Calculated properties

CaTi2O5 (calcium titanium oxide) (Pbam); r2SCANh; electronic permittivity: 4.58; lowest optical vibration at Γ: 98 cm⁻¹; highest vibration at Γ, with the longitudinal shift: 862 cm⁻¹
intermetallic Ti3RuOs2 (P-3m1); phonons alone in r2SCAN, at 300 K; mean free path of electrons at 300 K in r2SCAN: 51.3 nm
Cu3In9Se14 (copper indium selenide) (P1); HSE06; computed band gap: 1.6 eV
TlY2Cu3O6 (thallium yttrium copper oxide) (C2/m), temperature: 300, grain: 50; HSE06; lattice thermal conductivity along c at 300 K by the Boltzmann equation in HSE06: 15.36 W/(m K); share of the lattice thermal conductivity in HSE06 at 300 K that is left in grains of 50 nm: 38 %
NdYIn2O6 (neodymium yttrium indium oxide) (P31m); r2SCAN+rVV10; density: 6.43 g/cm³; energy above competing phases: 16 meV/atom
SnGeTe2 (R3m); AMSET without the carriers' screening of phonons (r2SCAN's bands fitted to HSE06's, with spin-orbit coupling); share of polar phonons in the pure crystal's scattering of electrons at 300 K: 81 %; ratio of the best axis's peak power factor with electrons at 300 K by AMSET to the worst axis's at that doping: 1.3; peak power factor with electrons at 300 K by AMSET along the best axis: 39.2 μW/(cm K²); conductivity with 10¹⁹ electrons per cm³ at 300 K by AMSET: 342 S/cm; mobility with 10¹⁹ electrons per cm³ at 300 K by AMSET: 213 cm²/(V s)
HgGe3Si4As2 (P-3m1); r2SCAN+rVV10; volume: 23 Å³ per atom
LuS2 (lutetium sulfide) (P4/nmm), (111) slab; r2SCAN+rVV10; work function: 4.8 eV
Rb2GeSbOS3I (P2_1); r2SCAN+rVV10; computed least direct gap: 2.77 eV
alpha-Zn3V2O8, temperature: 300; HSE06; lattice thermal conductivity in its best direction at 300 K by the Boltzmann equation in HSE06: 2.97 W/(m K); mean lattice thermal conductivity with one isotope of each element at 300 K by the Boltzmann equation in HSE06: 2.52 W/(m K); share of the heat-carrying phonons' scattering that is by four-phonon collisions at 300 K by the Boltzmann equation in HSE06: 11.9 %; free path beyond which half of the heat is carried at 300 K by the Boltzmann equation in HSE06: 23.0 nm; lattice thermal conductivity along a at 300 K by the Boltzmann equation in HSE06: 2.11 W/(m K); lattice thermal conductivity along b at 300 K by the Boltzmann equation in HSE06: 2.47 W/(m K)
LiGaO2 (lithium gallium oxide) (I-42d), temperature: 300; r2SCAN; lattice thermal conductivity along c at 300 K by the Boltzmann equation in r2SCAN: 32.35 W/(m K); vs experiment: LiGaO2 (Pna21): thermal conductivity = 17 W/(m K) (single crystal, 295 K, 3-omega)
Cs6In3As5 (cesium indium arsenide) (Cmce); r2SCAN+rVV10; density: 4.84 g/cm³; cohesive energy: 2.58 eV/atom
Li2Zr3N4 (lithium zirconium nitride) (R-3m); anisotropic Eliashberg theory in PBEsol; superconducting temperature by anisotropic Eliashberg theory: 13.1 K
TiRe4N3 (titanium rhenium nitride) (P6_3/mmc); r2SCAN; density: 15.84 g/cm³; energy above competing phases: 73 meV/atom; cohesive energy: 6.65 eV/atom; states at Fermi level: 0.25 per eV per atom
Zr10Co5Ir4CuSn2Bi8 (P-4); HSE06; computed band gap: 1.0 eV
AlOF (Pnma), temperature: 300; Boltzmann equation in PET-MAD, on a structure that the potential relaxed and DFT didn't; share of the lattice thermal conductivity that is tunnelling between modes at 300 K by the Boltzmann equation in a learned potential: 13.92 %; share of the heat-carrying phonons' scattering that is by four-phonon collisions at 300 K by the Boltzmann equation in a learned potential: 10.9 %; free path beyond which half of the heat is carried at 300 K by the Boltzmann equation in a learned potential: 15.1 nm; lattice thermal conductivity along a at 300 K by the Boltzmann equation in a learned potential: 6.84 W/(m K); lattice thermal conductivity along b at 300 K by the Boltzmann equation in a learned potential: 5.00 W/(m K); lattice thermal conductivity along c at 300 K by the Boltzmann equation in a learned potential: 6.89 W/(m K)
PdCrNbO6 (palladium chromium niobium oxide) (P-42_1m); r2SCAN; density: 5.94 g/cm³; energy above competing phases: 55 meV/atom; cohesive energy: 5.40 eV/atom
Zn2NI (Pbca); r2SCAN+rVV10; volume: 19 Å³ per atom
Bi2TeS2 (R3m); AMSET without the carriers' screening of phonons (r2SCAN's bands fitted to HSE06's, with spin-orbit coupling); share of polar phonons in the pure crystal's scattering of electrons at 300 K: 92 %; ratio of the best axis's peak power factor with electrons at 300 K by AMSET to the worst axis's at that doping: 6.4; peak power factor with electrons at 300 K by AMSET along the best axis: 3.8 μW/(cm K²); conductivity with 10¹⁹ electrons per cm³ at 300 K by AMSET: 176 S/cm; mobility with 10¹⁹ electrons per cm³ at 300 K by AMSET: 110 cm²/(V s)
ZnSn7O8 (zinc tin oxide) (R3); r2SCAN+rVV10; bulk modulus: 36 GPa
Tl2Mg3Te4 (thallium magnesium telluride) (Pnma); r2SCAN+rVV10; volume: 36 Å³ per atom
BePd2S3 (beryllium palladium sulfide) (P-4m2), temperature: 300; Boltzmann equation in PET-MAD, on a structure that the potential relaxed and DFT didn't; mean lattice thermal conductivity at 300 K by the Boltzmann equation in a learned potential: 27.69 W/(m K); lattice thermal conductivity in its best direction at 300 K by the Boltzmann equation in a learned potential: 37.17 W/(m K); lattice thermal conductivity in its worst direction at 300 K by the Boltzmann equation in a learned potential: 8.74 W/(m K); ratio of the best direction's lattice thermal conductivity to the worst's at 300 K by the Boltzmann equation in a learned potential: 4.25; mean lattice thermal conductivity with one isotope of each element at 300 K by the Boltzmann equation in a learned potential: 30.35 W/(m K); mean width of the phonons, as a share of their frequency, at 300 K by the Boltzmann equation in a learned potential: 0.35 %
Dy2PCl2 (P-3m1); r2SCAN; bulk modulus: 25 GPa
GaAlTeO6 (P4_2nm); HSE06; computed band gap: 3.8 eV
GdLu3O6 (gadolinium lutetium oxide) (R3); r2SCAN (remark: the magnetic order is undecided); magnetic moment: 0.7 μB per atom
NaAlSbAs3 (Pnma); HSE06; computed band gap: 0.6 eV
chalcopyrite MgSiAs2, bands: hse06, direction: fastest, kelvin: 300, field: 100, length: 50; ensemble Monte Carlo (on r2SCAN's valleys corrected by HSE06); maximum drift velocity of electrons: 1.15 10⁷ cm/s; field at which electrons reach 90% of their maximum velocity: 31 kV/cm; fall of the electrons' velocity between the field of its maximum and twice that field: 18 %; drift velocity of electrons at 100 kV/cm: 0.92 10⁷ cm/s; mean energy of electrons at 100 kV/cm: 0.364 eV; mean velocity of electrons over their first 50 nm at 100 kV/cm: 1.65 10⁷ cm/s
InSnSb9 (indium tin antimonide) (R3m); r2SCAN+rVV10; density: 6.72 g/cm³; energy above competing phases: 36 meV/atom; cohesive energy: 2.85 eV/atom; states at Fermi level: 0.19 per eV per atom
PrFeO4 (praseodymium iron oxide) (P2_1/c); r2SCAN; volume: 12 Å³ per atom
Hf2OS3 (P2_1/m); TASK; computed excess of the least direct gap over the band gap in TASK: 0.05 eV
Ag2GeO3 (P212121), temperature: 300; Boltzmann equation in r2SCAN; mean lattice thermal conductivity at 300 K by the Boltzmann equation in r2SCAN: 1.43 W/(m K); lattice thermal conductivity in its worst direction at 300 K by the Boltzmann equation in r2SCAN: 1.17 W/(m K); ratio of the best direction's lattice thermal conductivity to the worst's at 300 K by the Boltzmann equation in r2SCAN: 1.40; mean width of the phonons, as a share of their frequency, in r2SCAN at 300 K: 4.2 %; share of the lattice thermal conductivity that is tunnelling between modes in r2SCAN at 300 K: 27 %
AgHg3Ti3NbO12 (R3); r2SCANh, of the electrons alone, at long wavelengths; birefringence: 0.015; refractive index: 2.535